Calculations on C16 Zr2Ni in I4/mcm, #140 (+1% biaxial strain parallel to (001)) with GGA-PBEsol yield a density of states within about 0.2 eV of the Fermi level of 1.126 states/eV per atom.
Experiment gives MgTe (P63mc) a volume of 33.00 Å³/atom (diffraction). Calculations on wurtzite MgTe in P63mc with GGA-PBE yield a volume of 34 Å³ per atom.
Calculations on ScLiSTe in Pmm2, #25 with GGA-PBEsol yield a shear modulus (Hill average) of 30.92 GPa, a Young's modulus (Hill average) of 77.93 GPa, a Poisson's ratio (Hill average) of 0.260, a longitudinal speed of sound in a polycrystal of 4.857 km/s, a transverse speed of sound in a polycrystal of 2.765 km/s and an elastic Debye temperature of 328.0 K.
Calculations on Hf3Si3N8 in R-3m, #166 with GGA-PBE yield a volume of 11 Å³ per atom.
Calculations on ZnGeN2 in P3m1, #156 with CHGNet 0.3.0 (machine-learned potential) yield a bulk modulus of 115 GPa.
Calculations on TiNbSiGe in Pmm2, #25 (+1% biaxial strain parallel to (001)) with RPBE yield a calculated band gap of 0.0 eV.
Calculations on Li2MgMnPd4 in R-3m, #166 with GGA-PBE yield a density of states within about 0.2 eV of the Fermi level of 0.237 states/eV per atom, a spin polarisation near the Fermi level of -5.21 % and a largest spin moment on one atom of 4.036 μB.
With SevenNet-0 (machine-learned potential), we obtain for CoNiSi4 in P4/mmm, #123 (-4.5% biaxial strain parallel to (001)) a volume of 13 Å³ per atom.
With GGA-PBE, we obtain for Mn3CoNi4 in Cmmm, #65 (+1.6% biaxial strain in (001), no Poisson relaxation) (remark: doubtful) a density of states within about 0.2 eV of the Fermi level of 0.852 states/eV per atom, a spin polarisation near the Fermi level of -42.08 % and an energy relative to the unstrained cell of 6.795 meV/atom.
Calculations on ordered In0.25Ga0.5Al0.25P in P-4m2, #115 ([001] axis strained uniaxially by +1.5%) with GW (G0W0 from PBEsol) yield a calculated band gap of 2.0 eV.
With GGA-PBEsol, we obtain for an isolated sheet of ordered FeS0.5Te0.5 (uniaxial ΔL/L0 = +1.2% along the in-plane direction orthogonal to a shortest lattice vector) (remark: doubtful) a transverse strain in the plane of 0.107 %.
With RPBE, we obtain for an isolated sheet of GeBiSbTe4 (+1.2% in-plane biaxial strain) (remark: doubtful) an electron affinity of 5.1 eV.
With BLYP, we obtain for Ti2VCN2 in P-3m1, #164 (remark: doubtful) a density of states within about 0.2 eV of the Fermi level of 0.504 states/eV per atom.
Calculations on tetragonal PbTiO3 in P4mm, #99 with GW (G0W0 from LDA) yield a calculated smallest direct gap of 3.767 eV.
In the lab, Cs2TeCl6 (Fm-3m) at ambient pressure shows a volume of 31.69 Å³/atom (diffraction). With GGA-PBE, we obtain for vacancy-ordered double perovskite Cs2TeCl6 (under 2 GPa) a volume of 30 Å³ per atom.
Calculations on EuMnO2 in R-3m (+2% biaxial strain in the (0001) plane) with GGA-PBE (remark: not the ground state) yield a strain normal to the (0001) plane of -1.725 %.
With GGA-PBEsol, we obtain for VWN2 in Pmm2, #25 (+0.8% biaxial strain parallel to (001)) a density of states within about 0.2 eV of the Fermi level of 0.470 states/eV per atom, an energy relative to the unstrained cell of 3.059 meV/atom and a mean in-plane stress, positive in tension of 6.823 GPa.
With GGA-PBE, we obtain for ordered Hf0.75Zr0.25O2 in P4/mmm, #123 a volume of 11 Å³ per atom.
Calculations on infinite-layer CaFeO2 in P4/mmm, #123 with LAK yield a calculated band gap of 0.0 eV.
With HSE06+D3(BJ), we obtain for an isolated sheet of LiCuBr2 (uniaxial ΔL/L0 = -1% along the in-plane direction orthogonal to a shortest lattice vector) (remark: doubtful: the reference from which the result counts may be unsound) an ionization energy of 6.8 eV.
With PBE+U, we obtain for Li2CoAlF7 in Imma a largest spin moment on one atom of 2.800 μB.
Experimentally, MgRh (Pm-3m) has a volume of 14.88 Å³/atom (diffraction). With GGA-PBE, we obtain for B2 MgRh a volume of 15 Å³ per atom.
Experiment gives CdCl2 (R-3m) a volume of 24.94 Å³/atom (diffraction). Calculations on CdCl2 in P42/mnm with r2SCAN meta-GGA yield a volume of 25 Å³ per atom.
Calculations on ordered W0.25Mo0.75S2 in Imm2, #44 with MACE-MPA-0+D3(BJ) (machine-learned potential) yield a volume of 18 Å³ per atom.